Calculated properties

tetragonal SrRuO<sub>3</sub> (I4/mcm, tetragonal); DFT (PBE); average volume per atom: 12.4 A^3/atom; vs expt.: SrRuO3 (Pnma): volume = 12.08 Å³/atom (diffraction)
trigonal GeIn<sub>3</sub>SbSe<sub>7</sub> (P3m1, trigonal), (0001)-plane biaxial strain: -2.25%; optB88-vdW (remark: doubtful: the gap is so narrow that the bands may be crossed or inverted); calculated E<sub>g</sub>: 0.05 eV
B20 RuGe, P = 6 GPa; DFT (PBE); average volume per atom: 14.1 A^3/atom
rhombohedral LiFe<sub>6</sub>Ga<sub>4</sub> (R-3m, rhombohedral), (0001)-plane biaxial strain: -1.5%; PW91; electronic density of states near the Fermi level (within about 0.4 eV): 0.562 states/eV per atom; spin polarisation in the vicinity of the Fermi level: -29.13 %; largest local magnetic moment (spin contribution): 1.965 μB